Simulation summary

CdZn5OTe5 (space group P3m1) / SevenNet-l3i5 (machine-learned potential) / lowest q = 0 optical phonon frequency ν_opt (minus sign if imaginary) -175.5 cm-1
η2-CuAl, (100) plane strained biaxially by +2.4%, remaining dimensions unchanged / DFT-PBE (remark: doubtful) / strain-induced change in total energy 12.88 meV atom⁻¹
nickel diarsenide (space group Pa-3), cell parameters taken from PtAs2 / SevenNet-0 (machine-learned potential) / Hill shear modulus 23.31 GPa / E_VRH 62.28 GPa / C11 89.43 GPa / C12 50.11 GPa / C44 26.12 GPa / VRH Poisson's ratio 0.336
La4Cr2Os4O19 (space group I222) / PBE+U / formation energy -2.49 eV per atom
VTiGe2Si2 (space group C2), +1.2% [010]/[100] shear strain / DFT-PBEsol / density of states within about 0.2 eV of the Fermi energy 0.356 states/eV per atom / strain-induced change in total energy 0.709 meV atom⁻¹ / shear stress component 1.363 GPa
O3-RhNaO2, +0.75% biaxial strain parallel to (0001) / DFT-PBEsol / static dielectric constant κ 10.4
BiCo6InN2 (space group P4/mmm) / PET-OMat-S (machine-learned potential) / formation energy 0.08 eV per atom
Be2Ir4GaAl (space group R-3m), +0.8% biaxial strain in the (0001) plane / DFT (r2SCAN) / strain perpendicular to the (0001) plane -0.667 %
ZrTaNb2N4 (space group P-6m2), +1.5% uniaxial strain along [0001] / PET-MAD-S 1.6 (machine-learned potential) / strain-induced change in total energy 3.887 meV atom⁻¹ / tension-positive uniaxial stress 7.635 GPa
zinc tin trioxide (space group C2/m) / PBE+D3 (remark: doubtful: it includes the strain energy of another functional's geometry) / formation energy -1.58 eV per atom
ordered Na0.6Li0.4F (space group R-3m), [0001] axis strained uniaxially by +3% / DFT-PBEsol / V/N 10.8 Å3/atom
AlScGaN3 (space group Imm2) / PET-OMat-S+D3(BJ) (machine-learned potential) (remark: without LO-TO splitting) / top zone-centre optical mode 643 cm-1
Cs6OCl4 (space group R-3c), +1% biaxial strain in the (0001) plane / PET-OMat-S+D3(BJ) (machine-learned potential) / strain-induced change in total energy 0.571 meV atom⁻¹ / average in-plane stress (σxx + σyy)/2 (tensile > 0) 0.227 GPa
Al2LuLaO6 (space group P-3m1), +0.75% biaxial strain parallel to (11-20) / mBJ / calculated direct band gap 4.732 eV
SnPb4SeTe4 (space group R3m) / revTPSS / formation energy -0.41 eV per atom
ZrCu (space group Cmcm) / MEAM (force field) (remark: doubtful: it relaxed to a cell whose proportions differ from the given one's by over 8%) / ΔE relative to the CsCl-type structure -17.99 meV atom⁻¹
MgZn4O5 (space group C2/m), -0.5% biaxial strain in the (001) plane / rigid-ion Morse (force field) / V/N 9.1 Å3/atom
AgCd (space group P-6m2) / CHGNet 0.3.0 (machine-learned potential) / Hill shear modulus 7.07 GPa / E_VRH 20.36 GPa / C11 61.64 GPa / C12 51.43 GPa / C13 53.57 GPa / C33 82.66 GPa
Al4In4As7Sb (space group Pm), -1% biaxial strain parallel to (001) / DFT-PBE / strain-induced change in total energy 1.408 meV atom⁻¹ / average in-plane stress (σxx + σyy)/2 (tensile > 0) -0.842 GPa
Cu3Co5 (space group P-6m2) / EAM (force field) / V/N 11.4 Å3/atom
TiV3O8 (space group C2/m) / SevenNet-l3i5 (machine-learned potential) / Hill shear modulus 84.95 GPa / E_VRH 225.6 GPa / VRH Poisson's ratio 0.328 / longitudinal sound speed in the polycrystalline material 8.723 km s⁻¹ / polycrystalline shear wave velocity 4.412 km s⁻¹ / Debye temperature from elastic constants 674.1 K
HfPbCSn (space group P3m1), cell parameters taken from GePbCSn / DFT-PBEsol / average nearest-neighbor distance 2.423 angstrom / average nearest-neighbor distance at the 4-coordinate Hf site 3.032 angstrom
2H-tin(IV) sulfide (space group P-3m1), +1.6% biaxial strain parallel to (0001) / MACE-MPA-0+D3(BJ) (machine-learned potential) / V/N 22.6 Å3/atom
HfSSe, sheet, -1% biaxial strain in its plane / DFT (LDA) (remark: without LO-TO splitting) / top zone-centre optical mode 321 cm-1
Co2IrTa (space group P4/mmm), +2.25% [110]/[001] shear strain / DFT (LDA) / density of states within about 0.2 eV of the Fermi energy 0.880 states/eV per atom / mean magnitude of the group velocity on the Fermi surface 2.937 10⁵ m/s
CrMoB4 (space group P6/mmm), uniaxial strain ∥ [1-100]: +2.25%, transverse dimensions constant / DFT-PBE / density of states within about 0.4 eV of the Fermi energy 0.450 states/eV per atom / highest spin moment of any atom 1.985 μB / strain-induced change in total energy 7.481 meV atom⁻¹ / tension-positive uniaxial stress 12.72 GPa
Mo2WNi (space group Cmm2) / DFT-PBEsol / V/N 14.2 Å3/atom
Gd3Y2Zn2 (space group P63/mmc) / PBE+U / formation energy -0.12 eV per atom
rhombohedral aluminium carbide (space group R-3m), +3% biaxial strain parallel to (0001) / DFT (r2SCAN) / V/N 12.0 Å3/atom [experiment: unstrained Al4C3 (R-3m): volume = 11.42 Å³/atom (diffraction)]
Nb2CB (space group R-3m) / DFT (r2SCAN) / density of states within about 0.2 eV of the Fermi energy 0.371 states/eV per atom / mean magnitude of the group velocity on the Fermi surface 5.400 10⁵ m/s
thallous bromide, 2D sheet, in-plane strain: +1.6%, biaxial / HSE06@PBE / conduction band minimum below the vacuum level 2.34 eV
Al2PtTi (space group Fm-3m), [110] axis strained uniaxially by -1% / DFT-PBE / V/N 15.2 Å3/atom